We ran GGA-PBEsol on InGa2P3 (#119) ((001) biaxial strain, ε = -2.4%) (remark: without LO-TO splitting) and found that its highest zone-center phonon frequency is 371 cm⁻¹.

When Ti2Se (#194) is calculated with HSE06 (remark: without LO-TO splitting), the highest zone-center phonon frequency is 349 cm⁻¹.

We ran r2SCAN+D3(BJ) on NO2 (#2) (under 2 GPa) (remark: without LO-TO splitting) and found that its highest zone-center phonon frequency is 1770 cm⁻¹. Experiment gives NO2 (Im-3) at ambient pressure a highest zone-centre phonon of 1724 cm⁻¹ (Raman).

When AlSb (+0.75% shear, axes [110] and [001]) is calculated with HSE06 (remark: without LO-TO splitting), the highest zone-center phonon frequency is 320 cm⁻¹. As measured, unstrained AlSb (F-43m) has a highest zone-centre phonon of 319 cm⁻¹ (infrared reststrahlen reflectivity).

When Au3Ag2 (#12) ((001) biaxial strain, ε = -2.4%) is calculated with SevenNet-l3i5 (machine-learned potential) (remark: without LO-TO splitting), the highest zone-center phonon frequency is 148 cm⁻¹.

We ran GGA-PBEsol on Mn2RuAl3 (P4/mmm) (remark: without LO-TO splitting) and found that its highest zone-center phonon frequency is 352 cm⁻¹.

We ran rev-vdW-DF2 on K2TlTaSe4 (#121) (remark: without LO-TO splitting) and found that its highest zone-center phonon frequency is 262 cm⁻¹.

When rutile GeO2 (P42/mnm) (+3% shear strain between [001] and [100]) is calculated with GGA-PBEsol (remark: without LO-TO splitting), the highest zone-center phonon frequency is 818 cm⁻¹. In the lab, unstrained GeO2 (rutile-type, P42/mnm) shows a highest zone-centre phonon of 873 cm⁻¹ (300 K, micro-Raman spectroscopy).